When C11b niobium disilicide is calculated with PBEsol, the bulk modulus K is 184 GPa. Measurements on NbSi2 (P6222) find a bulk modulus of 191.5 GPa (single crystal, resonant ultrasound spectroscopy).

When SiGe (No. 194) is calculated with PBEsol, the bulk modulus K is 81 GPa.

We ran PET-OMat-S (machine-learned potential) on CuMgSe2 (No. 160) and found that its bulk modulus K is 52 GPa.

We ran LDA on Cs3IBr2 (P-6m2) and found that its bulk modulus K is 16 GPa.